Computed values

With vdW-DF-C09, we obtain for CdSnTe$_4$Ti (No. 160) a net magnetic moment of 0.05 μB per atom.
With HSE06@PBE, we obtain for Al$_2$N$_4$NbO$_2$Ta (No. 1) (-2% biaxial strain in the (001) plane) a calculated smallest direct gap of 4.463 eV.
Calculations on ordered AlTe$_{0.5}$Se$_{0.5}$ (No. 69) (on the lattice of Ga2TeSe) with PBE yield a mean distance to the nearest neighbour of 2.704 Å and a mean distance from the Al site to its first shell of neighbours of 3.144 Å.
With r2SCAN+D3(BJ), we obtain for ordered Mo$_{0.75}$W$_{0.25}$S$_2$ (No. 44) (+2% biaxial strain in the (010) plane) a lattice constant a of 3.233 Å, a lattice constant b of 24.49 Å, a lattice constant c of 5.600 Å, a density of 5.454 g/cm³, a mean distance to the nearest neighbour of 2.415 Å and a shortest distance from S to its first shell of neighbours of 2.409 Å.
Calculations on cubic BAs (F-43m) with PBE yield a lattice constant a of 4.817 Å, a density of 5.096 g/cm³, a mean distance to the nearest neighbour of 2.086 Å, a shortest distance from B to its first shell of neighbours of 2.086 Å and a longest distance from B to its first shell of neighbours of 2.086 Å. In the lab, BAs (F-43m) shows a = 4.783 Å (zincblende, single crystal) and a density of 5.22 g/cm³.
Calculations on ZnAl2P2I2 (C2) (+2% biaxial strain in the (001) plane) with HSE06@PBE yield a calculated smallest direct gap of 2.154 eV.
Calculations on hexagonal Li3P (P63/mmc) (-0.5% biaxial strain in the (11-20) plane) with MACE-MPA-0+D3(BJ) (machine-learned potential) (remark: without LO-TO splitting) yield a highest zone-center phonon frequency of 506 cm⁻¹.
Calculations on Ca2LaRuO6 (R-3) with RPBE (remark: not the ground state) yield a mean electron effective mass of 0.91 electron masses.
Calculations on Ba$_3$Fe$_2$O$_5$Te (No. 123) with PBE yield a calculated band gap of 0.00 eV.
With rev-vdW-DF2, we obtain for NiP$_2$S$_6$Ti (No. 5) a density of 3.146 g/cm³, a mean distance to the nearest neighbour of 2.111 Å, a lattice constant a of 5.632 Å, a lattice constant b of 10.72 Å, a lattice constant c of 6.533 Å and a β of the conventional cell of 105.1 °.
Calculations on NiPdPtRu (No. 47) with SevenNet-0 (machine-learned potential) yield a formation energy of 0.13 eV per atom.
With LDA, we obtain for Hf2Ru2AsP (P-6) a lattice constant a of 6.375 Å, a lattice constant c of 7.667 Å, a density of 12.28 g/cm³, a mean distance to the nearest neighbour of 2.507 Å, a shortest distance from P to its first shell of neighbours of 2.391 Å and a longest distance from P to its first shell of neighbours of 2.704 Å.
With r2SCAN, we obtain for hcp Al (P63/mmc) (started as hcp) a density of states within about 0.2 eV of the Fermi level of 0.390 states/eV per atom and an energy relative to the fcc structure of 38.64 meV/atom.
Calculations on Al$_2$Mo (No. 225) (on the lattice of Al2Cu) with PET-OMat-S (machine-learned potential) (remark: without LO-TO splitting) yield a highest zone-center phonon frequency of 349 cm⁻¹.
With LDA, we obtain for Ge$_2$Pb$_2$Se$_3$Te$_3$ (No. 8) (+3% uniaxial strain along [010]) a volume of 26.4 Å³ per atom.
With rigid-ion Morse (force field), we obtain for O$_7$Sc$_2$Sn$_2$ (No. 227) (at 6 GPa) a volume of 11.8 Å³ per atom.
With HSEsol, we obtain for InGaSb2 (P3m1) (+1% uniaxial strain along [11-20]) (remark: doubtful: the step to a band edge, which was taken from another method's bands, may not hold here) a calculated band gap of 0.00 eV. Measurements on unstrained Ga0.5In0.5Sb (alloy, F-43m) find a band gap of 0.43 eV.
With rigid-ion Morse (force field), we obtain for Ca$_2$O$_6$SnTi (No. 123) an elastic constant C44 of 97.09 GPa, a Poisson's ratio (Hill average) of 0.255, a longitudinal speed of sound in a polycrystal of 7.994 km/s, a transverse speed of sound in a polycrystal of 4.588 km/s and an elastic Debye temperature of 659.8 K.
With PBE+U, we obtain for Co$_2$Ga$_3$Gd (No. 63) a net magnetic moment of 1.20 μB per atom.
Calculations on O$_6$SnSr$_2$Zr (No. 124) with PBE yield an energy relative to the I4/m order of 7.245 meV/atom.
With PBE, we obtain for AsCu$_4$P$_3$Zn$_4$ (No. 215) a lowest optical phonon at the zone centre (negative if imaginary) of 15.20 cm⁻¹.
With PBE+D3(BJ), we obtain for beta-brass (CuZn) (Pm-3m) a density of states within about 0.2 eV of the Fermi level of 0.244 states/eV per atom and a mean Fermi velocity of 13.52 10⁵ m/s.
With r2SCAN, we obtain for La2CH2 (I-4m2) (at 4 GPa) a volume of 23.4 Å³ per atom.
Calculations on cubic O$_3$SrTi (No. 221) (+1% biaxial strain in the (110) plane) with PBE0 yield a calculated smallest direct gap of 4.255 eV. In experiments on unstrained O3SrTi (perovskite, Pm-3m), the smallest direct gap is 3.75 eV (ellipsometry).
With PBE, we obtain for AgGaSeTe (Cc) (+2.4% biaxial strain in the (001) plane) (remark: doubtful: the gap is so narrow that the bands may be inverted) a mean electron effective mass of 0.05 electron masses.
With LAK, we obtain for Co$_6$Ge$_3$Si$_3$Zr (No. 187) (+0.8% uniaxial strain along [1-100]) a density of states within about 0.4 eV of the Fermi level of 0.503 states/eV per atom.
Calculations on tetragonal HfO$_2$ with PBE0@PBE yield a calculated band gap of 7.24 eV. As measured, HfO2 (phase not stated) has a band gap of 6.07 eV.
With MACE-MPA-0 (machine-learned potential), we obtain for B$_4$Re (No. 71) (+0.75% biaxial strain in the (010) plane) an energy relative to the unstrained cell of 1.809 meV/atom and a mean in-plane stress, positive in tension of 4.560 GPa.
With PBE+U, we obtain for Eu$_2$O$_4$Sn (No. 138) a volume of 15.4 Å³ per atom.
With EAM (force field), we obtain for Al$_5$Cu (No. 164) (-4.5% uniaxial strain along [0001]) a volume of 15.7 Å³ per atom.
With vdW-DF, we obtain for CrMnP$_2$S$_6$ (No. 5) (+0.5% biaxial strain in the (001) plane) a net magnetic moment of 0.81 μB per atom.
Calculations on CoNi6Cu (P4/mmm) (-1.6% uniaxial strain along [001]) with PBEsol yield a net magnetic moment of 0.67 μB per atom.